With hybrid DFT (HSE06), we obtain for scandium indium gallium nitride (ScInGa2N4) (P3m1) (pressure: 1.5 GPa) a theoretical bandgap of 2.26 eV.
With DFT (r2SCAN), we obtain for GdZnAsO (R-3m) (remark: doubtful: it includes the strain energy of another functional's geometry) a formation energy per atom of -2.01 eV/atom.
Calculations on CGe5Si2 (Pmm2) with PET-OMat-S (machine-learned potential) yield a lowest zone-center optical phonon frequency (negative if imaginary) of 76.48 1/cm.
Calculations on rock-salt MgS with PET-OMAD-S+D3(BJ) (machine-learned potential) yield an average volume per atom of 16.7 Å^3/atom. When it is measured, the volume is 17.61 Å³/atom (diffraction).
Calculations on Al6PAs4Sb (P3m1) (at the lattice parameters of Ga6PAs4Sb) with PET-OMat-S (machine-learned potential) (remark: without LO-TO splitting) yield an ω_max(Γ) of 412 1/cm.
Calculations on WMo2SSe5 (Cm) with rVV10 yield a theoretical bandgap of 0.82 eV.
Calculations on CsNaMg2Sb2 (P4mm) with DFT (r2SCAN) yield an average volume per atom of 34.7 Å^3/atom.
Calculations on Cd3Zn3S5Se (P3m1) with DFT (PBEsol) yield a harmonic mean of the directional hole effective masses of 0.340 m_e, a GH of 22.96 GPa, a Young's modulus (Voigt–Reuss–Hill average) of 61.70 GPa, an elastic modulus C11 of 95.31 GPa and an elastic modulus C12 of 51.57 GPa.
With DFT (r2SCAN), we obtain for MgGeN2 (I-42d) (pressure: 9 GPa) a relative volume change of -4.842 %.
With BLYP, we obtain for Ga4AlN4Sb (R3m) an average DOS within approximately ±0.2 eV of the Fermi level of 0.114 states/eV per atom.
Calculations on Ta2WSiC4 (P3m1) (+0.8% isotropic strain within the (0001) plane) with DFT (r2SCAN) (remark: without LO-TO splitting) yield an ω_max(Γ) of 725 1/cm.
With hybrid DFT (HSE06), we obtain for LaPd2Al (P63/mmc) (remark: doubtful: it includes the strain energy of another functional's geometry) a formation energy per atom of -1.03 eV/atom.
With DFT (PBEsol), we obtain for chalcopyrite AgAlS2 (I-42d) (+1.2% biaxial strain in the (001) plane) an average volume per atom of 20.8 Å^3/atom. Measurements on unstrained AgAlS2 (I-42d) find a volume of 20.80 Å³/atom (diffraction).
With DFT (LDA), we obtain for Rb2HgGeSe4 (I-42m) an average volume per atom of 27.6 Å^3/atom.
With DFT (LDA), we obtain for Cd2Mg2SeTe3 (P3m1) (strained +4.5% in shear between [1-100] and [11-20]) an energy relative to the unstrained structure of 2.837 meV/atom and a shear stress of 0.614 GPa.
Calculations on the Zr-V-Ir compound Zr2V3Ir (R-3m) with DFT (PBEsol) (remark: without LO-TO splitting) yield an ω_max(Γ) of 348 1/cm.
Calculations on the Cr-Mn-Ni compound CrMn2Ni (P4/mmm) (under uniaxial strain of +0.75% in the [100] direction) with DFT (r2SCAN) (remark: doubtful) yield an average DOS within approximately ±0.2 eV of the Fermi level of 0.515 states/eV per atom, an average Fermi velocity of 3.710 10⁵ m/s, a spin polarization near EF of -15.59 %, a largest local magnetic moment (spin contribution) of 3.775 Bohr magnetons, an energy relative to the unstrained structure of 0.232 meV/atom and a tension-positive uniaxial stress of 0.708 GPa.
With DFT (PBEsol), we obtain for the Mg-Ca compound Mg3Ca (P63/mmc) (at the lattice parameters of Mg3Y) an average DOS within approximately ±0.2 eV of the Fermi level of 0.631 states/eV per atom.
Calculations on gallium aluminum nitride (Ga3AlN4) (P-43m) (+0.8% isotropic strain within the (001) plane) with hybrid DFT (HSE06) yield a theoretical Eg (direct) of 3.527 eV. When Ga3AlN4 (alloy, P63mc) is measured, the band gap is 3.95 eV (film, 106 nm, 300 K, spectroscopic ellipsometry).
With DFT (PBEsol), we obtain for barium hafnium titanium phosphide (Ba3Hf2TiP6) (C2/m) a theoretical bandgap of 0.00 eV.
Calculations on L21 FeCo2Ge (under uniaxial strain of -1.2% in the [110] direction) with DFT (r2SCAN) (remark: without LO-TO splitting) yield an ω_max(Γ) of 261 1/cm.
Calculations on the Mn-Fe compound MnFe (P4/mmm) with MEAM (force field) yield an average volume per atom of 12.1 Å^3/atom.
With hybrid DFT (HSE06), we obtain for TlCdInI3Br3 (P1) a theoretical bandgap of 2.87 eV.
Calculations on CuAu-ordered CuGaS2 (P-4m2) with DFT (PBEsol) yield a formation energy per atom of -0.62 eV/atom.